Calculated properties

1. Ag4MgP2 (P4_2/mnm, no. 136): r²SCAN volume 18.6 Å³ per atom
2. Br6CsRuTl (F-43m, no. 216): PBEsol volume 30.2 Å³ per atom
3. GaIn2N4Y (Amm2, no. 38): r²SCAN volume 15.2 Å³ per atom
4. GeSi3TiZr (C2, no. 5): LDA volume 15.2 Å³ per atom
5. InGaPSb (P2221): r²SCAN volume 27.2 Å³ per atom
6. AsBrCl2Mn3 (Pm, no. 6): SevenNet-0 (machine-learned potential) volume 28.5 Å³ per atom
7. CSi3 (P3m1, no. 156): r²SCAN volume 14.7 Å³ per atom
8. Cd4In3Mg (R-3m, no. 166): HSE06 volume 24.5 Å³ per atom
9. BGaIn2P4 (Pmm2, no. 25): PBEsol volume 20.0 Å³ per atom
10. AuCs5O2Se (P4/mmm, no. 123): r²SCAN volume 37.8 Å³ per atom
11. Co4MoNi2W (Cmmm, no. 65), +2.4% biaxial strain in the (010) plane: r²SCAN+rVV10 volume 11.5 Å³ per atom
12. Al2CoHf2Ir2Ni (P-4m2, no. 115), +2% uniaxial strain along [100]: SevenNet-l3i5 (machine-learned potential) volume 15.1 Å³ per atom
13. C14 Cr2Ti (P6_3/mmc, no. 194), -2% biaxial strain in the (0001) plane: PET-OMat-S (machine-learned potential) volume 13.1 Å³ per atom; vs experiment: unstrained Cr2Ti (P63/mmc): volume = 14.05 Å³/atom (diffraction)
14. Ge3PbTe4 (Cm, no. 8): r²SCAN volume 30.2 Å³ per atom
15. ScAuIn5 (P4/mmm): PET-OMAD-S (machine-learned potential) volume 22.8 Å³ per atom
16. HfMg2Pb (P4/mmm, no. 123): HSE06 volume 21.7 Å³ per atom
17. IKNiO6 (P312, no. 149), +1.2% uniaxial strain along [0001]: vdW-DF-C09 volume 14.7 Å³ per atom
18. C6H7NO3 (P2_1/m, no. 11), at 1.5 GPa: PET-OMAD-S+D3(BJ) (machine-learned potential) volume 8.1 Å³ per atom; vs experiment: C6H7NO3 (P21/m) at ambient pressure: volume = 9.54 Å³/atom (200 K, diffraction)
19. IrMoO5 (Pmma): PET-MAD-S 1.6 (machine-learned potential) volume 11.5 Å³ per atom
20. Cr3Se8Sn2 (C2/m, no. 12): PBEsol volume 22.8 Å³ per atom
21. La2AgAs2O (C2/m), +0.8% uniaxial strain along [001]: HSE06 volume 22.4 Å³ per atom
22. Ca2CoI6 (P-31m, no. 162), at 1 GPa: rev-vdW-DF2 volume 35.0 Å³ per atom
23. Cd2HfO6Ti (R3, no. 146), -3% uniaxial strain along [0001]: HSE06 volume 12.3 Å³ per atom
24. BrCl4Cs2IPt (I4mm, no. 107): PBEsol volume 31.7 Å³ per atom